DFT results

Formula, Space group, System, measured, Functional, Remark, Result
La6AlSb2, -, "film, in (10-10) orientation,, ~7 Å thick, indexed on the ordered crystal's axes", -, HSE06 hybrid DFT, -, work function 2.72 eV
La2IrPd, Fm-3m, -, -, HISS, -, density of states within about 0.4 eV of the Fermi level 0.468 states/eV per atom
ZrVCu2Ge4, P4mm, -, -, r2SCAN+SOC, -, density of states within about 0.4 eV of the Fermi level 0.303 states/eV per atom
Cd2Hg2S3Se, Pm, -, -, DFT (PBEsol), -, lattice constant a 5.925 Å; lattice constant b 4.186 Å; lattice constant c 8.373 Å; density 6.406 g/cm³; mean distance to the nearest neighbour 2.548 Å; β of the conventional cell 90.02 °
O1-NiO2, P-3m1, "Na substituting for Ni, 1 in 9", -, HSEsol, -, theoretical widest gap near the Fermi level 0.679 eV; theoretical gap between filled and empty levels 0.679 eV; net spin moment of the cell 3 μB; largest spin moment on one atom 0.504 μB
chromium gallium carbide MAX phase, -, "Ga-site Ta, 1/8 substitution", -, MACE-MPA-0 (machine-learned potential), -, substitution energy 0.23 eV
PdAuAg4, C2/m, -, -, HSE12, -, theoretical band gap 0.00 eV
tin dioxide (SnO2), Pnma, -, SnO2 (phase not stated): band gap = 3.5 eV (before swift heavy ion irradiation), DFT (PBEsol), -, theoretical band gap 1.04 eV
CdHg2SeTe2, C2, "Hg-site In (next to 2 Se and 2 Te), 1/10 substitution", -, HSE06 hybrid DFT, -, theoretical widest gap near the Fermi level 0.209 eV; theoretical gap between filled and empty levels 0.000 eV
Fe5Ni, -, "(010) film, about 15 Å thick ({110} on the underlying cubic axes), with Cr for the outermost Fe", -, DFT (PBEsol), doubtful, density of states within about 0.2 eV of the Fermi level 1.288 states/eV per atom; spin polarisation near the Fermi level -0.86 %; largest spin moment on one atom 1.920 μB
MgGa2Al2, I4/mmm, "neutral Mg vacancy defect, simulation box of 45 atoms", -, HSE06 hybrid DFT, -, density of states within about 0.4 eV of the Fermi level 0.250 states/eV per atom
Ge3N4, -, "(0001) film, about 8 Å thick, with As for the outermost N", -, HSEsol, -, electron affinity 4.41 eV
Ca2Cu2PAs, P-6m2, "neutral P vacancy defect, 24-atom supercell, elemental reference states", -, r2SCAN meta-GGA, -, defect formation energy 4.18 eV
LaZr2NbO8, C2, "neutral Zr vacancy defect (4-fold site), simulation box of 24 atoms", -, r2SCAN meta-GGA, -, mean outward shift of the defect site's first shell of neighbours 0.559 Å; largest shift of a host atom 1.206 Å
Ca2HgBr6, C2/m, "neutral Br vacancy (next to 2 Ca and 1 Hg), 27-atom cell, from the pure elements", -, SOGGA, doubtful: it includes the strain energy of another functional's geometry, defect formation energy 2.51 eV
strontium yttrium oxide (SrY2O4), Fd-3m, -, "SrY2O4 (CaFe2O4 type, orthorhombic, Pnma): Young's modulus = 162 GPa (ceramic, 298 K, about 99% dense, ultrasonic pulse-echo); SrY2O4 (Pnma): shear modulus = 64 GPa (polycrystal, 99% dense, ultrasonic pulse-echo)", r2SCAN meta-GGA, -, hole mass (harmonic mean over directions) 1.545 m_e; shear modulus (Hill average) 41.00 GPa; Young's modulus (Hill average) 110.2 GPa; elastic constant C11 150.6 GPa; elastic constant C12 100.5 GPa; elastic constant C44 57.00 GPa
Cr4AgZnTe4Se4, Imm2, -, -, DFT (PBEsol), -, volume 22.8 Å³/atom
Ni2AsPO8, Imm2, -, -, DFT (PBEsol), -, highest zone-centre vibration of the computed cell 806.1 cm⁻¹; largest spin moment on one atom 0.807 μB
Ba2As, Fm-3m, -, -, r2SCAN meta-GGA, -, energy of formation -1.11 eV/atom
SrMg2Rh, Cmcm, "Mg-site In, 1/16 substitution", -, HSE06 hybrid DFT, -, density of states within about 0.4 eV of the Fermi level 0.425 states/eV per atom
LiAgHgSnS3Te, P1, -, -, DFT (PBEsol), -, transverse speed of sound in a polycrystal 1.641 km/s; elastic Debye temperature 187.6 K
Pd4Au4Ag, I4/mmm, -, -, HSE06 hybrid DFT, doubtful: it includes the strain energy of another functional's geometry, energy of formation -0.13 eV/atom
(101)-oriented RhPd5 surface, P4/mmm, 10.6-Å-thick slab, -, DFT-LDA, doubtful: it includes the strain energy of another functional's geometry, surface energy 2.28 J/m2
Ti5Se4, I4/m, -, -, r2SCAN+SOC, -, density of states within about 0.2 eV of the Fermi level 0.717 states/eV per atom